[DFT (r2SCAN)] K3Ta3O6(BO3)2 [P-62m]: refractive index for light polarized perpendicular to the c axis = 1.950, nc = 2.006
[DFT (r2SCAN)] AsS5F [P1, no. 1]: refractive index n for polarisation along θ = 5° from z, φ = −140° from x = 2.018, refractive index n for polarisation along θ = 85° from z, φ = 59° from x = 2.352, refractive index n for polarisation along θ = 88° from z, φ = −31° from x = 2.565
[r²SCAN and r²SCAN+rVV10] ZnInAlSe4 [I-4]: refractive index for light polarized perpendicular to the c axis = 2.523, nc = 2.510
[DFT (r2SCAN)] SrCuPS4 [I-4, no. 82]: refractive index for light polarized perpendicular to the c axis = 2.345, nc = 2.172
[r²SCAN and r²SCAN+rVV10] AsTeSe2 [P1, no. 1]: refractive index n for polarisation along θ = 82° from z, φ = −14° from x = 2.556, refractive index n for polarisation along θ = 53° from z, φ = −110° from x = 2.838, refractive index n for polarisation along θ = 38° from z, φ = 87° from x = 3.123
[DFT (r2SCAN)] MgAl2Se4 [I-42m, no. 121]: refractive index for light polarized perpendicular to the c axis = 2.262, nc = 2.189
[DFT (r2SCAN)] alpha-sodium disulfide [P-62m, no. 189]: refractive index for light polarized perpendicular to the c axis = 1.715, nc = 2.133
[DFT (r2SCAN)] ScInSe3 [Cmc21, no. 36]: index of refraction for a-polarized light = 3.046, refractive index for light polarized along the b axis = 2.472, nc = 2.994
[r²SCAN and r²SCAN+rVV10] BiO(IO3) [Pca21]: index of refraction for a-polarized light = 2.352, refractive index for light polarized along the b axis = 2.228, nc = 2.350
[DFT (r2SCAN)] C4H8ClLiO2 [P212121, no. 19]: index of refraction for a-polarized light = 1.563, refractive index for light polarized along the b axis = 1.536, nc = 1.536
[DFT (r2SCAN)] lithium dihydrogen phosphate (LiH2PO4) [Pna21, no. 33]: index of refraction for a-polarized light = 1.485, refractive index for light polarized along the b axis = 1.502, nc = 1.500
[DFT (r2SCAN)] Li4TaNb3O12 [R3, no. 146]: refractive index for light polarized perpendicular to the c axis = 2.217, nc = 2.179
[DFT (r2SCAN)] GaSe [P-6m2]: refractive index for light polarized perpendicular to the c axis = 2.724, nc = 2.392; vs measured: refractive index 2.993 (at 630 nm, in the basal plane, quoted from Abdullaev 1975), refractive index 2.506 (at 1000 nm, along c, Mueller-matrix imaging ellipsometry)
[DFT (r2SCAN)] Ba4SbAsO [I4mm, no. 107]: refractive index for light polarized perpendicular to the c axis = 2.794, nc = 2.744
[DFT (r2SCAN)] CdZnTeSe [R3m, no. 160]: refractive index for light polarized perpendicular to the c axis = 2.667, nc = 2.671
[DFT (r2SCAN)] Pb3Zr2TiO9 [P3m1, no. 156]: refractive index for light polarized perpendicular to the c axis = 2.452, nc = 2.368